Computed values

Compound	Space group	Case	experimental value	Theory	Remark	Result
LaYScAlO6	R3, #146	+0.8% (0001) biaxial strain	-	GGA-PBEsol	without LO-TO splitting	highest optical phonon frequency at Γ 697 cm^-1
Fe2Rh2Pd3	R3m, #160	-	-	r2SCAN meta-GGA	-	magnetization M 1.24 μ_B/atom
Y2MnPd4As3	P-4m2, #115	-	-	GGA-PBEsol	-	theoretical density 8.212 g/cm^3; mean nearest-neighbour (NN) spacing 2.577 angstrom; lattice constant a 4.024 angstrom; c lattice constant 11.03 angstrom; first-shell ⟨d⟩ at the Pd site 2.530 angstrom
LiScSn2O6	R3	-	-	GW (G0W0 from PBEsol)	-	calculated direct band gap 4.342 eV
CoRu2Al2	Imm2	-	-	GGA-PBEsol	-	average DOS within approximately ±0.2 eV of the Fermi level 0.707 states/eV per atom
TaMoIr2Co4	Amm2, #38	-	-	GGA-PBEsol	-	ΔEf -0.29 eV atom⁻¹
CoNiPt2	P-6m2, #187	-	-	GGA-PBEsol	doubtful: two programs disagree under PBEsol	ΔEf -0.01 eV atom⁻¹
Te2As2Se	R-3m	-	-	rev-vdW-DF2	doubtful: the gap is so narrow that the bands may be inverted	electron band mass 0.07 m_0
Ti2SiGeO8	I-4m2	-	-	GGA-PBEsol	-	bulk elastic modulus 227 GPa
CaLaBiZrO6	R3, #146	lattice fixed to that of SrLaBiZrO6	-	r2SCANh	-	calculated energy gap 4.66 eV
Li2PdSe2	Cmc21, #36	-	-	DFT-LDA	-	calculated direct band gap 1.010 eV
K3BP2	C2/c, #15	-	-	r2SCAN meta-GGA	-	calculated energy gap 2.04 eV
CdMgZn3O5	P1, #1	ε_[010] = +1.2%, uniaxial	-	HSE06 hybrid DFT	-	cell volume per atom 12.8 Å^3/atom
La2AgAs2O	C2/m	-	-	GGA-PBEsol	-	cell volume per atom 21.6 Å^3/atom
bismuth sulphide	R-3m, #166	P = 2 GPa	Bi2S3 (Pnma) at ambient pressure: volume 24.91 Å³/atom (diffraction)	r2SCAN meta-GGA	-	cell volume per atom 23.6 Å^3/atom
PtCo2CuRuAl5	Cm, #8	ε_[010] = +3%, uniaxial	-	SevenNet-l3i5 (machine-learned potential)	-	energy difference ΔE with respect to the unstrained lattice 5.759 meV per atom; σ (uniaxial, tension positive) 4.406 GPa
InCr5S8	C2/m, #12	-	-	r2SCAN meta-GGA	-	magnetization M 1.07 μ_B/atom
Ca5PdAg4	P4/mmm, #123	-	-	DFT-LDA	-	cell volume per atom 22.2 Å^3/atom
lanthanum stannate pyrochlore	-	sheared by +1.5% between the [001] and [110] axes	-	HSE06 hybrid DFT	-	mean nearest-neighbour (NN) spacing 2.138 angstrom; shortest La–X distance (X in the first shell) 2.310 angstrom; longest La bond length in the first coordination shell 2.643 angstrom
CoPd2Ni5	Cmmm	-	-	PET-OMat-S (machine-learned potential)	-	G_VRH 78.42 GPa; E_Hill 205.3 GPa; Voigt-Reuss-Hill Poisson ratio ν_VRH 0.309; longitudinal sound speed in the polycrystalline material 5.387 km/s; shear sound speed (polycrystalline) 2.832 km/s; Debye characteristic temperature from elastic data 411.9 K
Ag3AsSe3	R3c, #161	-	-	r2SCAN meta-GGA	-	electron band mass 0.37 m_0
InGa5Te3Se3	Cm, #8	+0.5% (001) biaxial strain	-	vdW-DF-cx	-	electron band mass 0.26 m_0
Ru2NiRhAl2	P4mm, #99	P = 5 GPa	-	r2SCAN meta-GGA	-	lattice constant a 2.870 angstrom; c lattice constant 18.45 angstrom; theoretical density 9.129 g/cm^3; mean nearest-neighbour (NN) spacing 2.512 angstrom
VSn2	P6422	-	-	vdW-DF2	-	average DOS within approximately ±0.2 eV of the Fermi level 0.787 states/eV per atom; spin polarisation near the Fermi level 23.21 %; largest local magnetic moment (spin contribution) 0.381 μ_B